DFT results

Formula	Symmetry	Case	measured	Method	Remark	Highest-frequency Γ mode without LO–TO splitting [cm-1]
tetragonal lead monoxide	-	-0.8% uniaxial strain parallel to [100]	-	rVV10	without LO-TO splitting	388
BeCd2ZnTe4	I-4	-	-	PET-MAD-S 1.6 (machine-learned potential)	without LO-TO splitting	409
Al1 Pd1	P213, no. 198	[110]–[001] shear strain: +2.25%	-	r2SCAN meta-GGA	without LO-TO splitting	344
Hf1 Mn1 Ru2	P4/mmm, no. 123	in the NbMnRu2 lattice	-	HSE06 hybrid DFT	without LO-TO splitting	271
Al3 N1 P2	P63mc, no. 186	-	-	DFT (PBEsol)	without LO-TO splitting	707
Na1 O2 Sc1	R-3m, no. 166	at a pressure of 12 GPa	-	SevenNet-0 (machine-learned potential)	doubtful: it relaxed to a cell whose proportions differ from the given one's by over 8%; without LO-TO splitting	800
ordered MoSe0.5Te1.5	Pm, no. 6	+3% uniaxial strain parallel to [100]	-	r2SCAN+D3(BJ)	without LO-TO splitting	314
TiRu7	P-6m2	-	-	SevenNet-0 (machine-learned potential)	without LO-TO splitting	235
Fe5 W1	P-62m, no. 189	-	-	EAM (force field)	without LO-TO splitting	276
Hg2 In1 K1 Se4	I222, no. 23	[100]–[010] shear strain: +3%	-	DFT (PBEsol)	without LO-TO splitting	240
MgGa2SiN4	I-42m	-	-	r2SCAN meta-GGA	without LO-TO splitting	808
ordered Cd0.2Zn0.8S0.6Te0.4	R3m, no. 160	at a pressure of 4 GPa	-	HSE06 hybrid DFT	without LO-TO splitting	354
TiNi2	Cmcm	+2% uniaxial strain along [010], other dimensions held	-	DFT (PBEsol)	without LO-TO splitting	275
Mg2Pb2SnS5	R3m	-1.2% uniaxial strain along [0001]	-	MACE-MPA-0 (machine-learned potential)	without LO-TO splitting	291
CuAu-ordered CuInS2	P-4m2	-	CuInS2 (I-42d): highest zone-centre phonon = 328 cm⁻¹ (infrared spectroscopy)	DFT (PBEsol)	without LO-TO splitting	304
Li4 S4 Zr1	I-42m, no. 121	-	-	PBEsol+SOC	without LO-TO splitting	458
rock-salt indium(III) arsenide	Fm-3m, no. 225	-1.5% uniaxial strain parallel to [110]	unstrained InAs (zincblende, F-43m): highest zone-centre phonon = 217.4 cm⁻¹ (300 K, polarized micro-Raman)	r2SCAN meta-GGA	without LO-TO splitting	122
Cd1 Cu3 S6 Zn2	P3m1, no. 156	-	-	DFT (PBEsol)	without LO-TO splitting	344
Cl6 In2 Na1 Y1	R3, no. 146	-	-	SevenNet-0 (machine-learned potential)	without LO-TO splitting	258
Bi1 Br6 Li2 Na1	R-3, no. 148	-	-	DFT (PBEsol)	without LO-TO splitting	262
BaCaAg2As2	P-3m1	-2% biaxial strain in the (11-20) plane	-	r2SCAN meta-GGA	without LO-TO splitting	208
Rb2Li2SiO4	C2/m	-	-	r2SCAN meta-GGA	without LO-TO splitting	785
Ga2 La1 Ni2	I4/mmm, no. 139	-	-	HSE06 hybrid DFT	without LO-TO splitting	240
Cu2 Mg1 Ta1	P4/mmm, no. 123	-	-	DFT (PBEsol)	without LO-TO splitting	263